Calculated properties

Crystal  Space group  Case  Functional  Formation energy [eV per atom]  experimental value
(C2N4Cl2)(Cl2)  P-1, No. 2  -  r2SCAN+D4  0.2  -
PCl4  Cm, No. 8  -  r2SCAN+D4  -0.8  -
CrVTeBr3  Pmc21, No. 26  -  r2SCAN+U+rVV10  -0.8  -
BaAl2Se4  Ama2, No. 40  -  r2SCAN+rVV10  -1.5  -
SrEuSiO4  Cmcm, No. 63  -  r²SCAN  -3.2  -
Sr4ThRu3O12  P21/c, No. 14  -  r²SCAN  -2.4  -
MgPdTe  F-43m  -  r2SCAN+rVV10  -0.7  -
Tl2CuRhBr6  I4/m, No. 87  spin-restricted  r2SCAN+rVV10  -0.7  -
ZrCuAl2  R-3m, No. 166  -  GGA-PBEsol  -0.5  -
Sc4Mg4B6O5  R-3m  -  GGA-PBE  -1.8  -
LiBe(CO3)F  Cc, No. 9  -  HSE  -2.3  -
K3VO4  Pmn21  -  r²SCAN  -2.3  -
TlScSe2  R-3m, No. 166  -  r2SCAN+rVV10  -1.5  -
BeHF  P21/c, No. 14  -  r2SCAN+rVV10  -1.7  -
SrCd(O2)2  I41/a, No. 88  -  HSE  -1.1  -
FeRh2O5H  P-3m1, No. 164  -  r2SCAN+rVV10  -1.2  -
Na2Fe3F8  R3m, No. 160  -  GGA-PBE  -2.2  -
K2ThSe3  C2/m, No. 12  -  r²SCAN  -1.9  -
AcOBr (actinium oxybromide)  P4/nmm, No. 129  -  HSE  -3.2  -
Ca2PdAu  Fm-3m, No. 225  -  GGA-PBE  -0.7  -
Li2AuBi  P63/mmc  -  r²SCAN  -0.4  -
RuIrVO6  P42nm  -  r²SCAN  -1.6  -
orthorhombic lithium ditellurite  -  -  r²SCAN  -1.5  -
SbTeI (antimony telluroiodide)  Pnma, No. 62  -  optB86b-vdW  -0.2  SbTeI (C2/m): formation enthalpy = -55.9 kJ/mol (at 298 K, by electromotive force measurements)